DFT results

PdSbTe in P213 by r2SCAN+rVV10 => ΔHf -0.4 eV per atom
rubidium telluride in No. 129 by PBE => ΔHf -1.0 eV per atom
ThZrFe₄ in No. 216 by r²SCAN => magnetic moment per atom 1.2 μB per atom
Cu2MnO4 in Imma, compare: mixture by PBE => equilibrium volume V0 (GGA-PBE) 10.33 A^3/atom, PBE formation energy -1.016 eV per atom, largest atom-resolved magnetic moment from GGA-PBE 2.38 μB
cadmium carbonate in No. 62 by r²SCAN => magnetic moment per atom 0.0 μB per atom
CdI2-type iron(II) iodide by HSE06 => calculated smallest valence-to-conduction band separation at the same k-point 2.33 eV
KSb(AsO₄)₂ in No. 164 by PBE => magnetic moment per atom 0.0 μB per atom
CaPd₂Si₂ in No. 139 by r²SCAN => calculated density 5.91 g/cm^3, E_compound − E_competing phases -65 meV atom⁻¹, atomisation energy per atom 4.74 eV per atom, Fermi-level density of states 0.51 per eV per atom
FePdF₅ in No. 15 by r2SCAN+U => mean atomic volume 13 A^3/atom
RaBiO₃ in No. 221 by r²SCAN => mean atomic volume 17 A^3/atom
RbTlSe in F-43m by r2SCAN+rVV10 => magnetic moment per atom 0.0 μB per atom
Lu₃HgN in No. 221 by PBE => calculated density 12.03 g/cm^3, E_compound − E_competing phases -44 meV atom⁻¹, atomisation energy per atom 4.52 eV per atom, Fermi-level density of states 0.18 per eV per atom
CaLaAl₂ in No. 40 by r²SCAN => mean atomic volume 26 A^3/atom
SbAs3TeS5 in P21 by r2SCAN+D4 => mean atomic volume 27 A^3/atom
FeGeVO₅ in No. 15 by r2SCAN+U => ΔHf -2.0 eV per atom
Cs2AgLaF6 in Fm-3m by r²SCAN => modulus of rigidity (G) 10 GPa, tensile modulus 29 GPa
Sr₄Sn₃VO₁₂ in No. 4 by r2SCAN+U (remark: the magnetic order is undecided) => magnetic moment per atom 0.1 μB per atom
Ag2In2GeS6 in Cc, gap: G0W0, wavelength: 589, thickness: 500 by G0W0 from r2SCAN => calculated target G0W0 bandgap for the scissors-shifted spectrum 2.20 eV; vs lab value: optical gap 1.96 eV (single crystal, 300 K, at fixed absorption level 300 cm-1, optical transmission)
orthorhombic SRO by r²SCAN => maximum magnetic moment on an individual atom 1.13 μB, saturation magnetic polarisation Js 0.38 T, abs((N_↑ − N_↓)/(N_↑ + N_↓)) at EF 100 %, FM stabilisation energy against the most favourable competing order 35 meV per magnetic atom; vs lab value: ordered moment 1.4 μB (for Ru, at a low temperature, by neutron diffraction, on a powder), saturation magnetisation 0.25 T (orthorhombic, 0 K)
FeF2 in C2/m by r2SCAN+U => calculated density 4.13 g/cm^3, E_compound − E_competing phases 24 meV atom⁻¹; vs lab value: FeF2 (rutile, P42/mnm): density 4.28 g/cm³
Ba₂Ti₅O₉ in No. 25 by r2SCAN+U => calculated density 5.49 g/cm^3
TiCuAs in No. 189 by r²SCAN => ΔHf -0.5 eV per atom
GdCuAu in No. 62 by r²SCAN => calculated density 11.63 g/cm^3, atomisation energy per atom 4.35 eV per atom, Fermi-level density of states 0.637 per eV per atom
Cu2MnBr4 in I-42m by r2SCAN+U+rVV10 => ΔHf -0.7 eV per atom
Pu₂MgRu in No. 123 by PBE => magnetic moment per atom 1.1 μB per atom
full-Heusler Rh₂ZrSn by PBE => mean atomic volume 17 A^3/atom
Bi₂O₂(SeO₃) in No. 36 by HSE06 => calculated smallest valence-to-conduction band separation at the same k-point 4.23 eV
Ba3Co3O8 in P21/m by r2SCAN+U => maximum magnetic moment on an individual atom 2.88 μB, saturation magnetic polarisation Js 0.00 T, FM stabilisation energy against the most favourable competing order -192 meV per magnetic atom
CsRbPtAs₂ in No. 63 by r²SCAN => calculated density 5.80 g/cm^3, E_compound − E_competing phases -13 meV atom⁻¹, atomisation energy per atom 3.22 eV per atom
Ti₃Fe₃Si₂B in No. 189 by PBE => ΔHf -0.7 eV per atom
ThSnAs2 in P4/mmm by PBE => calculated density 7.63 g/cm^3, E_compound − E_competing phases 128 meV atom⁻¹, atomisation energy per atom 4.53 eV per atom, Fermi-level density of states 0.45 per eV per atom
Li5Mn4O10 in P1 by r2SCAN+U => maximum magnetic moment on an individual atom 3.22 μB, FM stabilisation energy against the most favourable competing order -6 meV per magnetic atom